| formula | space group | functional | result | measured |
|---|---|---|---|---|
| cubic potassium hexafluoroaluminate | - | AFQMC on the volume (against r²SCAN) | relative change in cell volume on going from DFT to auxiliary-field QMC -0.6 % | - |
| rhombohedral LaFeO3 | R-3c | r²SCAN+U | density ρ 6.63 g cm⁻³; signed distance to the hull of all other phases (positive above) 6 meV atom⁻¹ | LaFeO3 (orthorhombic perovskite, Pbnm setting, Pnma): density 6.656 g/cm³ (X-ray density) |
| La2PtZn | P21/m | revTPSS | calculated E<sub>g</sub> 0.0 eV | - |
| CrGeSbO6 | P-421m | r²SCAN+U | volume per atom 10 A^3/atom | - |
| (10-13)-oriented CuYSi surface | P6<sub>3</sub>/mmc, hexagonal | r2SCAN | specific surface energy 1.5 J/m² | - |
| GaCoFe<sub>3</sub> | R-3m, rhombohedral | r2SCAN | bulk modulus K 168 GPa | - |
| cryolite-type CuNa<sub>3</sub>F<sub>6</sub> | P2<sub>1</sub>/c, monoclinic | r²SCAN+U | density ρ 3.43 g cm⁻³; signed distance to the hull of all other phases (positive above) -63 meV atom⁻¹ | - |
| MnV | Pm-3m, cubic | r2SCAN | volume per atom 13 A^3/atom | volume 12.19 Å³/atom (diffraction) |